{"formula": "monoclinic ordered Mg₀.₅Zn₀.₅Se₀.₅S₀.₅", "sg": "Cc", "xc": "r²SCAN+D3(BJ)-ATM", "calculated energy band gap [eV]": 2.92}
{"formula": "RbLiO", "sg": "P4/nmm", "xc": "WC", "calculated energy band gap [eV]": 0.87}
{"formula": "SrF2", "sg": "Pnma", "xc": "r2SCAN", "calculated energy band gap [eV]": 8.13}
{"formula": "Rb2SrMgSb2", "sg": "P-4m2", "xc": "HSE06", "calculated energy band gap [eV]": 1.58}
{"formula": "α-SnSe", "sg": "Pnma", "case": "+0.8% uniaxial strain along [100]", "xc": "HSE06", "calculated energy band gap [eV]": 1.03, "measured": "unstrained SnSe (orthorhombic layered (GeS type), Pnma): band gap 0.8 eV (single crystal, 300 K, optical reflectance)"}
{"formula": "arsenopyrite-type FeAsTe", "case": "uniaxial strain ε = -1% along [010]", "xc": "HSE06", "calculated energy band gap [eV]": 1.67}
{"formula": "tetragonal ordered Hf₀.₅Ti₁.₅Cu", "sg": "P4mm", "xc": "HSE06", "calculated energy band gap [eV]": 0.00}
{"formula": "orthorhombic Zn₂HgSeTe₂", "sg": "Imm2", "xc": "LDA", "remark": "doubtful: the gap is so narrow that the bands may be crossed or inverted", "calculated energy band gap [eV]": 0.03}
{"formula": "trigonal barium disilicide", "case": "pressurized to 6 GPa", "xc": "HSE06", "calculated energy band gap [eV]": 0.00, "measured": "BaSi2 (orthorhombic, BaSi2 type, Pnma) at ambient pressure: band gap 1.3 eV (300 K, indirect; one of two listed values)"}
{"formula": "hexagonal RuAgLiH₆", "sg": "P6̄m2", "xc": "HSEsol+SOC", "calculated energy band gap [eV]": 0.00}
{"formula": "tetragonal Ga₅IrY", "sg": "P4/mmm", "xc": "HSE06", "calculated energy band gap [eV]": 0.00}
{"formula": "rhombohedral ordered Ge₀.₃₇₅Si₀.₆₂₅", "sg": "R3m", "xc": "LDA", "calculated energy band gap [eV]": 0.36}
{"formula": "monoclinic Nb₂La₅O₁₂", "sg": "C2/m", "xc": "PBEsol+DMFT", "calculated energy band gap [eV]": 0.00}
{"formula": "rhombohedral Sn₂GaCuO₆", "sg": "R3", "xc": "HSEsol+SOC", "remark": "doubtful", "calculated energy band gap [eV]": 0.58}
{"formula": "orthorhombic Sn₂Ge₅C", "sg": "Cmm2", "case": "(100) plane strained biaxially by +0.8%", "xc": "HSE06", "calculated energy band gap [eV]": 0.00}
{"formula": "rhombohedral SnBaNa₂Br₆", "sg": "R3", "xc": "vdW-DF", "calculated energy band gap [eV]": 3.38}